We ran PBE+D3(BJ) on monoclinic indium monoselenide [C2/m] and found that its volume is 25.7 Å³ per atom.

When BeZnTa6Ga2 [Amm2] is calculated with DFT (PBE), the calculated band gap is 0.00 eV.

When a sheet of ZrPtS2Se2 [Pm] (1 layer) is calculated with DFT-LDA (remark: doubtful: it includes the strain energy of another functional's geometry), the formation energy is -0.86 eV per atom.

When Al2GaN3 (alloy, P63mc) is measured, the band gap is 4.87 eV (film, optical transmittance and reflectance). We ran PBE+D3 on a (11-20)-oriented surface of trigonal Al2GaN3 [P3m1] (slab thickness = 7.8 Å) and found that its calculated smallest direct gap is 2.109 eV.

When a Te_Br center in orthorhombic Au2BrI [Amm2] (substituted fraction x = 1/8) is calculated with r2SCAN meta-GGA, the density of states within about 0.4 eV of the Fermi level is 0.232 states/eV per atom.

When an Al_Mo center (next to 6 Se) in hexagonal MoSeTe [P-6m2] (substituted fraction x = 1/8) is calculated with rev-vdW-DF2, the lattice constant a is 3.474 Å, the lattice constant c is 13.13 Å, the mean distance from the doped site to its 6 nearest neighbours is 2.586 Å and the change in volume per atom is 0.233 %.

When a (11-20)-oriented surface of hexagonal InNi4Sb [P-6m2] (slab thickness = 4.2 Å) is calculated with DFT (PBE), the density of states within about 0.2 eV of the Fermi level is 1.071 states/eV per atom.

We ran DFT (PBEsol) on monoclinic In2AuSb2 [P2/c] and found that its shortest distance between two atoms is 2.844 Å.